When orthorhombic BaLaYSiO3N2 (Fmmm, orthorhombic) is calculated with an estimate of Ce³⁺'s light (PBEsol ΔSCF and a learned potential's force constants), the estimated Stokes shift for trivalent cerium is 0.29 eV and the est. emission FWHM per band (Ce³⁺ doublet, 300 K) is 223 meV. We ran an estimate of Ce³⁺'s light (PBEsol ΔSCF and a learned potential's force constants) on orthorhombic Ca2BN2H (Pnma, orthorhombic) and found that its estimated Stokes shift for trivalent cerium is 0.44 eV and its est. emission FWHM per band (Ce³⁺ doublet, 300 K) is 317 meV. When Ca10Ac5P4NI20 (P1) (site: Ac5) is calculated with an estimate of Ce³⁺'s light (PBEsol ΔSCF and a learned potential's force constants), the estimated Stokes shift for trivalent cerium is 0.49 eV and the est. emission FWHM per band (Ce³⁺ doublet, 300 K) is 281 meV. We ran an estimate of Ce³⁺'s light (r²SCAN+U ΔSCF and a learned potential's force constants) on monoclinic monocalcium aluminate (P21/m, monoclinic) and found that its estimated Stokes shift for trivalent cerium is 0.20 eV and its est. emission FWHM per band (Ce³⁺ doublet, 300 K) is 194 meV. We ran an estimate of Ce³⁺'s light (PBEsol ΔSCF and a learned potential's force constants) on rhombohedral yttrium sulfate (R-3c, rhombohedral) and found that its estimated Stokes shift for trivalent cerium is 0.26 eV and its est. emission FWHM per band (Ce³⁺ doublet, 300 K) is 205 meV. We ran an estimate of Ce³⁺'s light (r²SCAN+U ΔSCF and a learned potential's force constants) on cubic YOF (F-43m) and found that its estimated Stokes shift for trivalent cerium is 0.14 eV and its est. emission FWHM per band (Ce³⁺ doublet, 300 K) is 157 meV. We ran an estimate of Ce³⁺'s light (PBEsol ΔSCF and a learned potential's force constants) on rhombohedral strontium calcium hafnium oxide Sr3CaHfO6 (R-3c, rhombohedral) and found that its estimated Stokes shift for trivalent cerium is 0.25 eV and its est. emission FWHM per band (Ce³⁺ doublet, 300 K) is 202 meV. We ran an estimate of Ce³⁺'s light (PBEsol ΔSCF and a learned potential's force constants) on CaLuYO4 (Pnma) and found that its estimated Stokes shift for trivalent cerium is 0.27 eV and its est. emission FWHM per band (Ce³⁺ doublet, 300 K) is 224 meV. We ran an estimate of Ce³⁺'s light (r²SCAN+U ΔSCF and a learned potential's force constants) on monoclinic lithium gadolinium iodide Li3GdI6 (C2/m, monoclinic) and found that its estimated Stokes shift for trivalent cerium is 0.08 eV and its est. emission FWHM per band (Ce³⁺ doublet, 300 K) is 109 meV. When tetragonal CaZn(CO3)2 (P-421m, tetragonal) is calculated with an estimate of Ce³⁺'s light (PBEsol ΔSCF and a learned potential's force constants), the estimated Stokes shift for trivalent cerium is 0.18 eV and the est. emission FWHM per band (Ce³⁺ doublet, 300 K) is 187 meV. We ran an estimate of Ce³⁺'s light (r²SCAN+U ΔSCF and a learned potential's force constants) on NaGdSi2N4 (I-4) and found that its estimated Stokes shift for trivalent cerium is 0.13 eV and its est. emission FWHM per band (Ce³⁺ doublet, 300 K) is 148 meV. When rhombohedral potassium gadolinium oxide KGdO2 (R-3m, rhombohedral) is calculated with an estimate of Ce³⁺'s light (PBEsol ΔSCF and a learned potential's force constants), the estimated Stokes shift for trivalent cerium is 0.23 eV and the est. emission FWHM per band (Ce³⁺ doublet, 300 K) is 204 meV. When monoclinic NaBa4Lu3H6O6 (P21/c, monoclinic) (site: Lu1) is calculated with an estimate of Ce³⁺'s light (PBEsol ΔSCF and a learned potential's force constants), the estimated Stokes shift for trivalent cerium is 0.41 eV and the est. emission FWHM per band (Ce³⁺ doublet, 300 K) is 346 meV. We ran an estimate of Ce³⁺'s light (PBEsol ΔSCF and a learned potential's force constants) on YSAG (yttrium scandium aluminum garnet) and found that its estimated Stokes shift for trivalent cerium is 0.24 eV and its est. emission FWHM per band (Ce³⁺ doublet, 300 K) is 210 meV. When tetragonal Ba2CaSi2O5Br4 (P4212, tetragonal) is calculated with an estimate of Ce³⁺'s light (PBEsol ΔSCF and a learned potential's force constants) (remark: in a strongly distorted host), the estimated Stokes shift for trivalent cerium is 0.44 eV and the est. emission FWHM per band (Ce³⁺ doublet, 300 K) is 252 meV. When Rb3GdSc2O6 (P63/mcm) is calculated with an estimate of Ce³⁺'s light (PBEsol ΔSCF and a learned potential's force constants), the estimated Stokes shift for trivalent cerium is 0.23 eV and the est. emission FWHM per band (Ce³⁺ doublet, 300 K) is 213 meV. We ran an estimate of Ce³⁺'s light (PBEsol ΔSCF and a learned potential's force constants) on GdLu2H3O3 (I-4m2) and found that its estimated Stokes shift for trivalent cerium is 0.25 eV and its est. emission FWHM per band (Ce³⁺ doublet, 300 K) is 268 meV. We ran an estimate of Ce³⁺'s light (r²SCAN+U ΔSCF and a learned potential's force constants) on LuHO (F-43m) and found that its estimated Stokes shift for trivalent cerium is 0.25 eV and its est. emission FWHM per band (Ce³⁺ doublet, 300 K) is 271 meV. When monoclinic Gd4Lu2Al9SiO23N (C2, monoclinic) is calculated with an estimate of Ce³⁺'s light (r²SCAN+U ΔSCF and a learned potential's force constants), the estimated Stokes shift for trivalent cerium is 0.36 eV and the est. emission FWHM per band (Ce³⁺ doublet, 300 K) is 265 meV. When monoclinic cesium barium strontium hydride Cs2BaSrH6 (P21/c, monoclinic) is calculated with an estimate of Ce³⁺'s light (r²SCAN+U ΔSCF and a learned potential's force constants), the estimated Stokes shift for trivalent cerium is 0.33 eV and the est. emission FWHM per band (Ce³⁺ doublet, 300 K) is 322 meV. We ran an estimate of Ce³⁺'s light (r²SCAN+U ΔSCF and a learned potential's force constants) on orthorhombic calcium lutetium aluminum oxide CaLuAlO4 (Pnma, orthorhombic) (site: Lu) and found that its estimated Stokes shift for trivalent cerium is 0.47 eV and its est. emission FWHM per band (Ce³⁺ doublet, 300 K) is 296 meV. When monoclinic Ba2LuZrHO5 (Cm, monoclinic) is calculated with an estimate of Ce³⁺'s light (r²SCAN+U ΔSCF and a learned potential's force constants), the estimated Stokes shift for trivalent cerium is 0.39 eV and the est. emission FWHM per band (Ce³⁺ doublet, 300 K) is 298 meV. We ran an estimate of Ce³⁺'s light (r²SCAN+U ΔSCF and a learned potential's force constants) on orthorhombic gadolinium aluminate (Pnma, orthorhombic) (remark: in a strongly distorted host) and found that its estimated Stokes shift for trivalent cerium is 0.31 eV and its est. emission FWHM per band (Ce³⁺ doublet, 300 K) is 231 meV. When orthorhombic Cs2NaGdHF5 (Amm2, orthorhombic) is calculated with an estimate of Ce³⁺'s light (r²SCAN+U ΔSCF and a learned potential's force constants), the estimated Stokes shift for trivalent cerium is 0.31 eV and the est. emission FWHM per band (Ce³⁺ doublet, 300 K) is 309 meV. When rhombohedral Rb2Y3BO4N2 (R-3m, rhombohedral) is calculated with an estimate of Ce³⁺'s light (PBEsol ΔSCF and a learned potential's force constants), the estimated Stokes shift for trivalent cerium is 0.23 eV and the est. emission FWHM per band (Ce³⁺ doublet, 300 K) is 206 meV. When M-type gadolinium tantalate is calculated with an estimate of Ce³⁺'s light (PBEsol ΔSCF and a learned potential's force constants), the estimated Stokes shift for trivalent cerium is 0.33 eV and the est. emission FWHM per band (Ce³⁺ doublet, 300 K) is 259 meV. We ran an estimate of Ce³⁺'s light (PBEsol ΔSCF and a learned potential's force constants) on tetragonal La3Si6N11 (P4bm, tetragonal) and found that its estimated Stokes shift for trivalent cerium is 0.36 eV and its est. emission FWHM per band (Ce³⁺ doublet, 300 K) is 257 meV. When trigonal BaCaSiO4 (P3, trigonal) is calculated with an estimate of Ce³⁺'s light (r²SCAN+U ΔSCF and a learned potential's force constants) (remark: in a strongly distorted host), the estimated Stokes shift for trivalent cerium is 0.30 eV and the est. emission FWHM per band (Ce³⁺ doublet, 300 K) is 222 meV. We ran an estimate of Ce³⁺'s light (r²SCAN+U ΔSCF and a learned potential's force constants) on orthorhombic barium indium iodide BaInI3 (Pnma, orthorhombic) and found that its estimated Stokes shift for trivalent cerium is 0.13 eV and its est. emission FWHM per band (Ce³⁺ doublet, 300 K) is 139 meV. We ran an estimate of Ce³⁺'s light (r²SCAN+U ΔSCF and a learned potential's force constants) on tetragonal Y2Be2SiO7 (P-421m, tetragonal) and found that its estimated Stokes shift for trivalent cerium is 0.17 eV and its est. emission FWHM per band (Ce³⁺ doublet, 300 K) is 182 meV. We ran an estimate of Ce³⁺'s light (r²SCAN+U ΔSCF and a learned potential's force constants) on monoclinic Rb5Ca2Y2TaO10 (C2/m, monoclinic) and found that its estimated Stokes shift for trivalent cerium is 0.36 eV and its est. emission FWHM per band (Ce³⁺ doublet, 300 K) is 257 meV. When rhombohedral K2Y3BO4N2 (R-3m, rhombohedral) is calculated with an estimate of Ce³⁺'s light (PBEsol ΔSCF and a learned potential's force constants), the estimated Stokes shift for trivalent cerium is 0.21 eV and the est. emission FWHM per band (Ce³⁺ doublet, 300 K) is 197 meV.